Calculated properties

Within hybrid DFT (HSE06), copper thiophosphate in I-42m is found to have a computed direct band gap of 2.29 eV.

Within r2SCAN+rVV10, CrSbPo in Pca21 is found to have a computed direct band gap of 0.59 eV.

Within hybrid DFT (HSE06), Cs3AuO3 in P-1 is found to have a computed direct band gap of 3.42 eV and a mass per unit volume of 6.17 g cm⁻³.

Within hybrid DFT (HSE06), chromium orthovanadate in I41md is found to have a computed direct band gap of 1.88 eV and a mass per unit volume of 4.76 g cm⁻³.

Sr2CuInO3S in P4/nmm was studied in hybrid DFT (HSE06), where its computed direct band gap equals 2.00 eV, its mass per unit volume equals 5.53 g cm⁻³ and its decomposition energy ΔEd (compound minus competing phases) equals 46 meV/atom. Experiment gives it a band gap of 2.29 eV (powder, diffuse reflectance).

ordered WBr1.5Cl1.5 in P-62m was studied in HSE06+D3, where its computed direct band gap equals 2.47 eV and its mass per unit volume equals 5.78 g cm⁻³.

Within r2SCANh, NaLiSe in Pnma is found to have a computed direct band gap of 3.82 eV, a mass per unit volume of 3.10 g cm⁻³ and a decomposition energy ΔEd (compound minus competing phases) of -12 meV/atom.

MgTe in Pm-3n was studied in HSEsol, where its computed direct band gap equals 2.99 eV and its mass per unit volume equals 3.07 g cm⁻³. In the lab, MgTe (F-43m) shows a band gap of 3.5 eV (quoted in the Experimental column of Table 1). In the lab, MgTe (wurtzite, P63mc) shows a density of 3.85 g/cm³.

Within HSE06+D3, CsLa2Br4Cl in I4/mcm is found to have a computed direct band gap of 0.82 eV and a mass per unit volume of 5.16 g cm⁻³.

Within DFT (r2SCAN), Sr4Ni2V2O11 in R-3m is found to have a computed direct band gap of 1.83 eV.

CsMnGaF6 in Imma was studied in r2SCAN+U, where its computed direct band gap equals 3.61 eV.

Within r2SCANh, silver trifluoride in P6122 is found to have a computed direct band gap of 2.10 eV and a mass per unit volume of 4.81 g cm⁻³.

Within hybrid DFT (HSE06), Ag3PO4 in P-43n is found to have a computed direct band gap of 1.91 eV.

Within hybrid DFT (HSE06), Li3P2O2N3 in Cmc21 is found to have a computed direct band gap of 7.20 eV.

TlB2F7 in Pa-3 was studied in r2SCAN0, where its computed direct band gap equals 8.80 eV, its computed band gap in the presence of spin-orbit coupling equals 8.02 eV, its mass per unit volume equals 3.98 g cm⁻³ and its decomposition energy ΔEd (compound minus competing phases) equals 20 meV/atom.

CsTlOF2 in C2/m was studied in hybrid DFT (HSE06), where its computed direct band gap equals 4.36 eV and its mass per unit volume equals 5.31 g cm⁻³.